hybrid DFT (HSE06) run on 2H-WSeS finished: theoretical band-gap energy = 1.42 eV [lab value: WSeS (P3m1): optical gap = 1.9 eV (film, 1 layer, 0 K, photoluminescence)]